Within r²SCAN, hexagonal Sc2SnN (P6_3/mmc) is found to have a r2SCAN resistivity of a square wire of width 8 nm at room temperature of 24.8 micro-ohm cm.
the (100) orthorhombic KHg2AlTe4 surface (C222_1) was studied in r²SCAN, where its surface energy per unit area equals 0.24 J/m2.
Sn3Si4As3P4 (P-6) was studied in rev-vdW-DF2, where its net spin moment equals 0.00 μ_B/atom.
Experiment gives WS2 (P63/mmc) a formation enthalpy of -259.4 kJ/mol (thermochemical tables). Within r2SCAN+rVV10, orthorhombic WS2 (Pnnm) is found to have a formation energy of -0.53 eV atom⁻¹.
NiSc6N4 (I4/mmm) was studied in r²SCAN, where its bulk resistivity at room temperature equals 20.9 micro-ohm cm.
tetragonal Mg3Rh4Al (I4_1/amd) was studied in r²SCAN, where its atomic volume equals 14.3 Å^3/atom.
tetragonal Na5(CN2)2(N3) (I4/mmm) was studied in r2SCAN, of the electrons alone, at long wavelengths, where its birefringence equals 0.031 and its refraction index equals 1.643.
orthorhombic Ni2(TeO3)F2 (Pnma) (temperature: 300) was studied in r2SCAN+U (remark: without scattering by spins), where its r2SCAN+U Boltzmann-transport lattice thermal conductivity κ_l along the highest-κ direction at room temperature equals 7.15 W/m-K, its directionally averaged isotopically pure lattice thermal conductivity κ_lat at room temperature from the Boltzmann transport equation with r²SCAN+U equals 5.67 W/m-K, its lattice thermal conductivity along the a axis at room temperature from the Boltzmann transport equation with r2SCAN+U equals 4.88 W/m-K, its b-axis κ_L at room temperature from the phonon BTE with r2SCAN+U equals 7.15 W/m-K and its c-axis lattice thermal conductivity at room temperature from the Boltzmann transport equation with r2SCAN+U equals 4.69 W/m-K.